Crystal; Space group; Functional; Remark; Result; experimental value
pyrite CoS2; -; PBE+U; -; net magnetization 0.3 μB/atom; saturation moment per atom = 0.3 μB (cubic pyrite)
rock-salt BaSe; Fm-3m; BEEF-vdW; without LO-TO splitting; highest phonon wavenumber at q = 0 (without LO–TO splitting) 99 cm⁻¹; highest zone-centre phonon = 100 cm⁻¹ (infrared reflection TO mode)
α-Na2IrO3; -; r2SCAN+rVV10; -; volume 11 Å^3/atom; -
tetragonal KAg2SbS4; I-42m; PBE+D3; -; "cell parameter a 6.838 Å; unit-cell edge length c 8.390 Å"; a = 6.886, c = 8.438 Å (crystal structure determination)